Ag₂SnCl₆ (silver tin chloride) (R3̄, No. 148) by GW (G0W0 from r2SCAN) → calculated band gap 4.0 eV
BaAlBO₃F₂ (P6₃/m, No. 176), 12 GPa by DFT (r2SCAN) → volume 11 Å³ per atom [observed: BaAlBO3F2 (P63/m) at ambient pressure: volume = 12.12 Å³/atom (diffraction)]
MgHg₃SeTe₃ (R3m, No. 160) by DFT (r2SCAN) → shear modulus (Hill average) 14.23 GPa, Young's modulus (Hill average) 38.29 GPa, elastic constant C11 65.93 GPa, elastic constant C12 32.75 GPa, elastic constant C13 26.71 GPa, elastic constant C33 67.42 GPa
intermetallic MnAu₂Al (Pmmm, No. 47) by DFT (PBEsol) → density of states within about 0.4 eV of the Fermi level 0.484 states/eV per atom, shear modulus (Hill average) 29.66 GPa, Young's modulus (Hill average) 83.17 GPa, highest zone-centre vibration of the computed cell 248.5 cm⁻¹, largest spin moment on one atom 3.732 μB, Poisson's ratio (Hill average) 0.402
intermetallic Cu₄In₃ (I4/mmm, No. 139) by MACE-MPA-0 (machine-learned potential) → energy of formation 0.1 eV per atom
Ta₃NbFe₄Co₄Ga₄ (P4̄3m, No. 215), 6 GPa by PBEsol+DMFT → largest lasting moment of a d shell in the paramagnet 0.531 μB, largest instantaneous moment of a d shell 1.726 μB, mass enhancement of the quasiparticles 1.774
intermetallic FeCuGa₂ (P4/mmm, No. 123), +2.4% axial strain along [001] at fixed cross-section by SevenNet-0 (machine-learned potential) → energy relative to the unstrained cell 2.894 meV/atom, uniaxial stress, positive in tension 2.877 GPa
ScGeSbSe₄ (R3m, No. 160), +1.6% (0001) biaxial strain, out-of-plane dimension fixed by rev-vdW-DF2 → energy relative to the unstrained cell 4.003 meV/atom, mean in-plane stress, positive in tension 1.689 GPa
TiNiGe half-Heusler, uniaxial [111] strain of +1.6% by SCAN → volume 15 Å³ per atom
intermetallic Au₆In₅ (C2/m, No. 12) by MACE-MPA-0 (machine-learned potential) → bulk modulus 63 GPa
CrAs₂Se₆ (R3, No. 146), +1.6% biaxial strain parallel to (0001) by rev-vdW-DF2 → lattice constant a 6.461 Å, lattice constant c 19.78 Å, density 4.707 g/cm³, mean distance to the nearest neighbour 2.424 Å, shortest distance from As to its first shell of neighbours 2.408 Å, longest distance from As to its first shell of neighbours 2.428 Å
ordered ScSn₀.₇₅Ge₀.₂₅ (Pmm2, No. 25), uniaxial [001] strain of -3% by mBEEF → density of states within about 0.2 eV of the Fermi level 0.562 states/eV per atom